First-principles data

Experimentally, HfO2 (P21/c) at ambient pressure has a highest zone-centre phonon of 773 cm⁻¹ (Raman scattering). Within DFT (PBE), HfO2 [P42/nmc] (at 4 GPa) (remark: without LO-TO splitting) is found to have an ω_max(Γ) of 671 cm-1. trigonal Mg3PSb [P3m1] (P = 6 GPa) was studied in DFT (PBEsol) (remark: without LO-TO splitting), where its ω_max(Γ) equals 335 cm-1. Li2CdGe [Fm-3m] was studied in PET-OMat-S (machine-learned potential) (remark: without LO-TO splitting), where its ω_max(Γ) equals 313 cm-1. 1T-titanium diselenide (biaxially strained by -0.5% in the (0001) plane) was studied in vdW-DF-cx (remark: without LO-TO splitting), where its ω_max(Γ) equals 300 cm-1.